DFT results

formula, space group, method, result, experimental value
Rb3Li3Sb2, R-3m, r2SCAN+rVV10, quadrupole coupling size (Sb) 17.1 MHz; highest NQR line (Sb) 5.14 MHz, -
Ni4In2N, I4/mmm, r²SCAN, quadrupole coupling size (N) 0.508 MHz; highest NQR line (N) 0.381 MHz, -
SrMgIn2, Pnma, r²SCAN, quadrupole coupling size (Mg) 3.04 MHz; highest NQR line (Mg) 0.889 MHz, -
Na3Li3CoBr8, R-3m, r2SCAN+U+rVV10, quadrupole coupling size (Li) 0.0081 MHz; highest NQR line (Li) 0.0044 MHz; field gradient Vzz (Co) 7.69 ×10²¹ V/m²; field gradient's asymmetry (Co) 0.00; quadrupole coupling size (Co) 78.1 MHz; highest NQR line (Co) 16.7 MHz, -
PtCu2Zn, Pmmn, r²SCAN, quadrupole coupling size (Zn) 6.56 MHz; highest NQR line (Zn) 1.80 MHz, -
CaNiGeH, P4/nmm, r²SCAN, quadrupole coupling size (Ni) 1.88 MHz; highest NQR line (Ni) 0.938 MHz; field gradient Vzz (Ge) 3.70 ×10²¹ V/m²; field gradient's asymmetry (Ge) 0.00; quadrupole coupling size (Ge) 17.5 MHz; highest NQR line (Ge) 2.92 MHz, -
In4Bi, Cmce, r2SCAN+rVV10, quadrupole coupling size (Bi) 293 MHz; highest NQR line (Bi) 48.5 MHz, -
ZrTi2SnC, P4/mmm, r²SCAN, quadrupole coupling size (Ti) 71.0 MHz; highest NQR line (Ti) 15.0 MHz; field gradient Vzz (Sn) 7.13 ×10²¹ V/m²; field gradient's asymmetry (Sn) 0.11; field gradient Vzz (C) 0.67 ×10²¹ V/m²; field gradient's asymmetry (C) 0.02, -
Sr2Ag6InGa, C2/m, r²SCAN, quadrupole coupling size (In) 207 MHz; highest NQR line (In) 34.5 MHz; field gradient Vzz (Ga) 6.41 ×10²¹ V/m²; field gradient's asymmetry (Ga) 0.25; quadrupole coupling size (Ga) 26.5 MHz; highest NQR line (Ga) 13.4 MHz, -
CaPd2In7, I4/mmm, r²SCAN, quadrupole coupling size (Pd) 23.5 MHz; highest NQR line (Pd) 7.05 MHz, -
Cs2CuAmBr6, Fm-3m, r2SCAN+rVV10, quadrupole coupling size (Cu) 1.88 MHz; highest NQR line (Cu) 0.942 MHz; field gradient Vzz (Br) 15.7 ×10²¹ V/m²; field gradient's asymmetry (Br) 0.04; quadrupole coupling size (Br) 117 MHz; highest NQR line (Br) 58.5 MHz, -
MgZrZn2, P4/mmm, r²SCAN, quadrupole coupling size (Zr) 12.8 MHz; highest NQR line (Zr) 3.83 MHz; field gradient Vzz (Zn) -1.27 ×10²¹ V/m²; field gradient's asymmetry (Zn) 0.00; quadrupole coupling size (Zn) 3.76 MHz; highest NQR line (Zn) 1.13 MHz, -
MnCu4, I4/m, r²SCAN, quadrupole coupling size (Cu) 3.86 MHz; highest NQR line (Cu) 1.99 MHz, -
CuNiSbS3, P212121, r²SCAN, quadrupole coupling size (Ni) 34.9 MHz; highest NQR line (Ni) 17.6 MHz; field gradient Vzz (Sb) -22.5 ×10²¹ V/m²; field gradient's asymmetry (Sb) 0.42; quadrupole coupling size (Sb) 296 MHz; highest NQR line (Sb) 85.9 MHz, -
Ba2SbAs2, P4/mbm, r2SCAN+rVV10, quadrupole coupling size (Sb) 623 MHz; highest NQR line (Sb) 187 MHz; field gradient Vzz (As) -28.2 ×10²¹ V/m²; field gradient's asymmetry (As) 0.29; quadrupole coupling size (As) 212 MHz; highest NQR line (As) 108 MHz, -
Ni2Cu3Zn2, P-1, r²SCAN, quadrupole coupling size (Zn) 2.63 MHz; highest NQR line (Zn) 0.732 MHz, -
KSr2PuO6, P21/c, r2SCAN+U, quadrupole coupling size (Sr) 50.9 MHz; highest NQR line (Sr) 8.02 MHz, -
VMoNi, P4/nmm, r²SCAN, quadrupole coupling size (Mo) 0.322 MHz; highest NQR line (Mo) 0.097 MHz; field gradient Vzz (Ni) -1.12 ×10²¹ V/m²; field gradient's asymmetry (Ni) 0.00; quadrupole coupling size (Ni) 4.37 MHz; highest NQR line (Ni) 2.19 MHz, -
NaVBr4, P-1, r2SCAN+U+rVV10, quadrupole coupling size (V) 9.12 MHz; highest NQR line (V) 1.88 MHz, -
Fe(OH)Br, C2/m, r2SCAN+U+rVV10, quadrupole coupling size (Br) 26.4 MHz; highest NQR line (Br) 13.7 MHz, -
CaTiN2, Pna21, r²SCAN, quadrupole coupling size (Ti) 16.5 MHz; highest NQR line (Ti) 3.52 MHz, -
CoNi, R-3m, r²SCAN, quadrupole coupling size (Ni) 2.62 MHz; highest NQR line (Ni) 1.31 MHz, -
Sr2Pd4GaSb3, P-4m2, r²SCAN, quadrupole coupling size (Ga) 16.3 MHz; highest NQR line (Ga) 8.16 MHz, -
Rb2K3NaBr6, C2/m, r2SCAN+rVV10, quadrupole coupling size (Na) 0.368 MHz; highest NQR line (Na) 0.190 MHz, -
Nb2NiZn, P4/mmm, r²SCAN, quadrupole coupling size (Ni) 8.23 MHz; highest NQR line (Ni) 4.11 MHz; field gradient Vzz (Zn) -2.94 ×10²¹ V/m²; field gradient's asymmetry (Zn) 0.00; quadrupole coupling size (Zn) 8.67 MHz; highest NQR line (Zn) 2.60 MHz, -
K4MgBr6, R-3c, r2SCAN+rVV10, quadrupole coupling size (Br) 67.3 MHz; highest NQR line (Br) 34.2 MHz, -
niobium diboride (NbB2), I41/amd, r²SCAN, quadrupole coupling size (B) 0.194 MHz; highest NQR line (B) 0.098 MHz, -
K5OBrCl2, Immm, r2SCAN+rVV10, quadrupole coupling size (Br) 20.3 MHz; highest NQR line (Br) 10.2 MHz; field gradient Vzz (Cl) -0.82 ×10²¹ V/m²; field gradient's asymmetry (Cl) 0.70; quadrupole coupling size (Cl) 1.63 MHz; highest NQR line (Cl) 0.878 MHz, -
Gd16Ir4In4O, F-43m, r²SCAN, quadrupole coupling size (O) 0.062 MHz; highest NQR line (O) 0.017 MHz, -
BaMoO4, Pnma, r²SCAN, quadrupole coupling size (Mo) 1.25 MHz; highest NQR line (Mo) 0.350 MHz, "BaMoO4 (I41/a): quadrupole coupling = 1.68 MHz (for Mo, for ⁹⁵Mo)"
ZnTaO3F, P-1, r²SCAN, quadrupole coupling size (Ta) 938 MHz; highest NQR line (Ta) 197 MHz; field gradient Vzz (F) 6.84 ×10²¹ V/m²; field gradient's asymmetry (F) 0.68, -
LaPd2ZnAl, I-4m2, r²SCAN, quadrupole coupling size (Pd) 85.7 MHz; highest NQR line (Pd) 24.7 MHz; field gradient Vzz (Zn) 0.91 ×10²¹ V/m²; field gradient's asymmetry (Zn) 0.00; quadrupole coupling size (Zn) 2.68 MHz; highest NQR line (Zn) 0.804 MHz, -